First-principles data

orthorhombic ZrGeO4 (space group F222); DFT-PBEsol; volume per atom: 12 Å³ per atom [experiment: ZrGeO4 (I41/a): volume = 10.41 Å³/atom (diffraction)]